Simulation summary

Compound	Space group	Case	Functional	Remark	Result	measured
MgNiGe2O6	R3	temperature: 300, grain: 50	r2SCAN	-	share of the heat-carrying phonons' scattering that is by four-phonon collisions at 300 K by the Boltzmann equation in r2SCAN 2.7 %; free path beyond which half of the heat is carried at 300 K by the Boltzmann equation in r2SCAN 72.5 nm; share of the lattice thermal conductivity in r2SCAN at 300 K that is left in grains of 50 nm 42.4 %	-
NbAs	Pnma	-	r2SCAN	-	formation energy -0.7 eV per atom	-
Co7Fe	Fm-3m	-	r2SCAN	-	volume 11 Å³ per atom	-
Ni6TaZr	P-6m2	-	the Boltzmann equation for a metal (on r2SCAN's electron-phonon coupling, with PBEsol's spin-orbit correction)	-	mean free path of electrons at 300 K in r2SCAN, with any correction for spin-orbit coupling 10.7 nm; phonon-limited resistivity at 300 K in r2SCAN, with any correction for spin-orbit coupling 25.65 μΩ cm; resistivity at 300 K of a square wire 8 nm wide in r2SCAN, with any correction for spin-orbit coupling 29.4 μΩ cm; Drude lifetime of the electrons at 300 K 20.7 fs; ratio of the highest to the lowest resistivity by direction in r2SCAN, with any correction for spin-orbit coupling 1.98; phonon-limited resistivity at 300 K along the best direction in r2SCAN, with any correction for spin-orbit coupling 17.21 μΩ cm	-
orthorhombic InDyO3	-	-	HSE06	4f levels left out	calculated band gap 4.2 eV	-
layered perovskite Ti2Pr2O7	-	-	r2SCAN	-	shear modulus 76 GPa; Young's modulus 197 GPa	-
Ni2SrF6	P-31m	-	HSE06	-	highest vibration at Γ, without the longitudinal shift, in HSE06 457 cm⁻¹; strength of the strongest infrared line in HSE06 1076 km/mol per formula unit; strength per volume of all the infrared lines in HSE06 14.45 km/mol per Å³; share of the strongest infrared line in the strength of all, in HSE06 59 %; frequency of the strongest infrared line in HSE06 352 cm⁻¹	-
HfNi2Al5	I4/mmm	(001) surface, no spin	r2SCAN+rVV10	-	surface energy 2.3 J/m²	-
CdNi	P4/mmm	-	r2SCAN	-	density 9.70 g/cm³; energy above competing phases 98 meV/atom; cohesive energy 2.78 eV/atom; states at Fermi level 0.37 per eV per atom	-
NbMn	Pm-3m	(100) surface, no spin	r2SCAN	-	surface energy 3.5 J/m²	-
TcMo2Se3I	P-1	-	r2SCAN+rVV10	-	net magnetic moment 0.0 μB per atom	-
Fe5B2	C2/c	(11-3) surface plane	r2SCAN	-	surface energy 2.7 J/m²	-
Zn2CdMg2S5	I-4m2	-	r2SCAN+rVV10	-	lattice thermal conductivity in its best direction at 300 K by the Boltzmann equation in r2SCAN 10.67 W/(m K); rise in the lattice thermal conductivity in r2SCAN with dispersion forces at 300 K with one isotope of each element 3.36 %	-
CsAs2Te4	P-1	-	r2SCAN+rVV10	-	net magnetic moment 0.0 μB per atom	-
Sc3Hf5N8	R-3m	-	r2SCAN, with independent particles	-	film's extinction coefficient k at 365 nm 0.52; film's refractive index n at 365 nm 1.80	-
Cu3EuO4	Pm-3n	temperature: 300, mass of: Eu, mass: 87.6	Boltzmann equation in r2SCAN+U, with Eu's mass set to 87.6	without scattering by electrons or spins; metallic, and in good metals electrons carry most of the heat; the lattice part leaves out scattering by electrons, so may be too high	lattice thermal conductivity along b at 300 K by the Boltzmann equation in r2SCAN+U, with one element's mass changed 6.07 W/(m K); lattice thermal conductivity along c at 300 K by the Boltzmann equation in r2SCAN+U, with one element's mass changed 6.07 W/(m K)	-
SnCuSm	P63/mmc	-	r2SCAN, from the optical spectrum	-	plasma energy of the free electrons 2.87 eV	-
Be4Te3Se	P-4m2	-	r2SCAN+rVV10	-	lattice thermal conductivity in its best direction at 300 K by the Boltzmann equation in r2SCAN 46.95 W/(m K)	-
Y2Mn2O7	Fd-3m	temperature: 300, grain: 20, mass of: Y, mass: 20.0	Boltzmann equation in r2SCAN, with Y's mass set to 20	without scattering by spins	lattice thermal conductivity along b at 300 K by the Boltzmann equation in r2SCAN, with one element's mass changed 8.49 W/(m K); lattice thermal conductivity along c at 300 K by the Boltzmann equation in r2SCAN, with one element's mass changed 8.49 W/(m K); mean lattice thermal conductivity in grains of 20 nm at 300 K by the Boltzmann equation in r2SCAN, with one element's mass changed 3.57 W/(m K)	-
SnGa4O7	Pmn21	-	DD-r2SCANH with spin-orbit coupling	-	excess of the least direct gap over the band gap by DD-r2SCANH 0.35 eV	-
Ta5NaK4O15	Pmm2	(120) surface plane	r2SCAN	-	surface energy 1.1 J/m²	-
RhNi2Y6	Immm	-	r2SCAN	-	formation energy -0.4 eV per atom	-
Ti4Cd3	I4/mmm	-	PBEsol	-	formation energy 0.0 eV per atom	-
W2CuLaO8	P-1	-	HSE06	-	volume 14 Å³ per atom	volume 13.50 Å³/atom (diffraction)
HgLa3O2	C2/m	(100) surface plane	r2SCAN	-	surface energy 0.6 J/m²	-
TaSr2Na3O6	C2/m	(131) surface plane	r2SCAN	-	surface energy 0.6 J/m²	-
WLa6O12	R-3	-	r2SCAN	-	lattice thermal conductivity in its best direction at 300 K by the Boltzmann equation in r2SCAN 4.32 W/(m K)	-
NbTlTeO6	Ima2	-	r2SCAN	-	density 6.32 g/cm³; energy above competing phases -62 meV/atom; cohesive energy 4.89 eV/atom	-
YbHg2	P6/mmm	-	the Boltzmann equation for a metal (on r2SCAN's electron-phonon coupling, with PBEsol's spin-orbit correction)	-	phonon-limited resistivity at 300 K 25.84 μΩ cm	-
Na5P3O10·6H2O	P-1	-	r2SCAN, of the electrons alone, at long wavelengths	-	birefringence 0.036; refractive index 1.474	refractive index 1.482 (at 589 nm, greatest principal value)
SrRh2Al10	Cmcm	-	r2SCAN	-	volume 17 Å³ per atom	-
AlNi7	I4/mmm	-	r2SCAN	-	largest atomic moment 0.77 μB; magnetisation 0.51 T; size of the spin polarisation at Fermi level 58 %; lead of parallel spins over the best other order 31 meV per magnetic atom	-